## HfAuCd [P-62m, no. 189]
r2SCAN results
formation energy: -0.3 eV/atom

## GdAuGe [P6_3mc, no. 186]
r2SCAN results
energy given off on taking up O2: 9.01 eV per molecule
mass that the first step takes up as O2: 3.7 %

## Cr2Se2Br [Pnma, no. 62]
r2SCAN results
largest atomic moment: 3.50 μB
magnetisation: 0.75 T
size of the spin polarisation at Fermi level: 100 %
lead of parallel spins over the best other order: 11.2 meV per magnetic atom

## niobium dioxide [I4_1/amd, no. 141]
r2SCAN results
formation energy: -2.7 eV/atom
lab value: Nb2O4 (I41/a): formation enthalpy = -387.8 kcal/mol (298 K)

## Tl2HgCd2Te4 [C2/c, no. 15]
r²SCAN+rVV10 results
theoretical least direct gap: 1.13 eV

## MgNi(CN2)2 [Pnnm, no. 58]
r²SCAN+rVV10 results
volume: 10 Å³/atom

## Co2TiGa [Fm-3m, no. 225]
PBE results
largest atomic moment: 0.62 μB
magnetisation: 0.24 T
size of the spin polarisation at Fermi level: 95 %
lead of parallel spins over the best other order: 12 meV per magnetic atom
lab value: saturation moment per atom = 0.1875 μB

## MnTiBr4 [P-3m1, no. 164]
r²SCAN+rVV10 results
largest atomic moment: 4.49 μB
magnetisation: 0.00 T